First-principles data

Crystal, Symmetry, System, Functional, Remark, Calculated minimum direct band gap [eV], observed
NaP2BiSe6, "P2_1, #4", -1% biaxial strain in the (001) plane, PBE, "doubtful: the k-points may have missed a band edge, or a crossing of bands", 1.831, -
cubic strontium titanate, "Pm-3m, #221", +0.8% uniaxial strain along [111], PBE+U, -, 2.491, "unstrained SrTiO3 (cubic perovskite, Pm-3m): smallest direct gap 3.75 eV (Γ-Γ)"
cubic perovskite barium zirconate, -, +2% biaxial strain in the (110) plane, r2SCAN, -, 3.751, "unstrained BaZrO3 (cubic perovskite, Pm-3m): smallest direct gap 4.89 eV (UV-visible transmittance)"
HgZnS2, Cm, "+1.5% biaxial strain in the (010) plane, other dimensions held", PBE0@PBE, -, 1.989, -